Calculated properties

Q: What does PET-OMat-S (machine-learned potential) give for Pb$_2$Co$_3$ (R$\bar{3}$m)?
A: The elastic tensor component C$_{44}$ is 28.75 GPa, the Poisson's ratio ν$_H$ in the Hill approximation is 0.328, the polycrystalline longitudinal sound velocity is 2.970 km/s, the transverse elastic wave velocity in the polycrystal is 1.501 km/s and the Debye characteristic temperature from elastic data is 194.7 K.

Q: What does DFT-PBEsol give for Cu3Au-type Ir$_3$Nb?
A: The bulk modulus is 349 GPa.

Task: estimate the DFT-PBE result for BAlAsSb (P3m1).
Answer: lowest optical phonon frequency at Γ (imaginary shown as negative) 71.46 cm-1

Task: estimate the rev-vdW-DF2 result for B$_2$NP (Pmm2).
Answer: density 2.222 g/cc, average distance from each atom to its closest neighbor 1.563 angstrom, a-axis lattice constant 2.831 angstrom, lattice constant b 6.966 angstrom, c lattice constant 5.048 angstrom and mean distance between the phosphorus site and the 3 closest atoms 1.809 angstrom

Q: What does rev-vdW-DF2 give for NbFeSe$_4$ (P$\bar{6}$m2) (biaxially strained by +1.2% in the (0001) plane)?
A: The density of states within about 0.2 eV of the Fermi energy is 0.737 states/eV per atom, the degree of spin polarisation around E$_F$ is -17.93 %, the maximum local spin moment is 1.665 μB, the energy relative to the unstrained structure is 2.858 meV per atom and the mean biaxial stress (tension positive) is 1.951 GPa.

Q: What does DFT (LDA) give for Nb$_2$Hf$_2$CN$_3$ (Pm) (remark: doubtful: it includes the strain energy of another functional's geometry)?
A: The formation energy per atom is -1.78 eV/atom.

Q: What does DFT-PBEsol give for K$_2$Si$_2$O$_5$ (I4$_1$/a)?
A: The formation energy per atom is -2.60 eV/atom.
Experiment gives K2Si2O5 (monoclinic, Cc) a formation enthalpy of -2508.7 kJ/mol, or -2.889 eV/atom (298 K).

Task: estimate the DFT-PBE result for CoMnV$_2$As$_2$ (R3m).
Answer: V/N 14.1 Å³/atom

Q: What does PET-MAD-S 1.6+D3(BJ) (machine-learned potential) give for MoAsBr (R3m) (at 0.5 GPa)?
A: The lowest optical phonon frequency at Γ (imaginary shown as negative) is 144.6 cm-1.

Task: estimate the DFT (LDA) result for TiO2 (Fd-3m).
Answer: static dielectric constant ε$_0$ 6.8
As measured, TiO2 (rutile, P42/mnm) has a static permittivity of 173 (single crystal, along the principal crystal axis).

Task: estimate the DFT-HSE06 result for beta-cristobalite SiO$_2$ (Fd$\bar{3}$m) (biaxially strained by +1% in the (110) plane).
Answer: calculated min. direct gap 7.019 eV
Measurements on unstrained SiO2 (P42/mnm) find an optical gap of 8.75 eV (single crystal, 290 K, optical absorption threshold).

Task: estimate the DFT-HSE06 result for Ga$_2$In$_2$SSe$_3$ (P3m1).
Answer: calculated min. direct gap 1.395 eV

Task: estimate the r2SCAN+rVV10 result for ZnPb3O4 (I4mm).
Answer: V/N 18.7 Å³/atom

Q: What does DFT (LDA) give for BaSb$_2$ (Cmmm)?
A: The calculated band-gap energy is 0.00 eV.

Q: What does PET-OMat-S (machine-learned potential) give for LaLuY2O6 (Pm) (-1% uniaxial strain along [010])?
A: The V/N is 14.2 Å³/atom.

Task: estimate the GW (G₀W₀@PBEsol) result for Zn4SSe3 (P3m1).
Answer: calculated band-gap energy 2.31 eV

Q: What does DFT-PBEsol give for a two-dimensional crystal of BiSbSTe$_2$ (isotropic in-plane strain of +3%) (remark: doubtful)?
A: The ionization potential (IP) is 5.37 eV.

Task: estimate the PBE+U result for Cr$_3$As$_2$O$_8$ (P2$_1$/c).
Answer: net magnetization 0.31 Bohr magnetons per atom

Q: What does PET-MAD-S 1.6 (machine-learned potential) give for Ti$_2$SrBaO$_6$ (Amm2) (-1.5% uniaxial strain parallel to [001])?
A: The energy relative to the unstrained structure is 1.060 meV per atom and the uniaxial normal stress (compression negative) is -1.943 GPa.

Q: What does rev-vdW-DF2 give for D022 Al$_3$Ta (I4/mmm) (+1% uniaxial strain parallel to [110])?
A: The density of states within about 0.2 eV of the Fermi energy is 0.154 states/eV per atom and the average Fermi velocity is 3.422 10⁵ m/s.

Q: What does HSE06@PBE give for thortveitite-type In$_2$Si$_2$O$_7$ (-1.2% uniaxial strain parallel to [100])?
A: The calculated band-gap energy is 4.70 eV.

Task: estimate the GFN1-xTB (tight binding) result for hcp Ru (P63/mmc).
Answer: V/N 14.1 Å³/atom
As measured, it has a volume of 13.57 Å³/atom (diffraction).

Task: estimate the PW91 result for ScInN$_2$ (P3m1).
Answer: V/N 15.3 Å³/atom

Task: estimate the PET-OMat-S (machine-learned potential) result for SnCSi$_{14}$ (P$\bar{4}$2m).
Answer: V/N 19.6 Å³/atom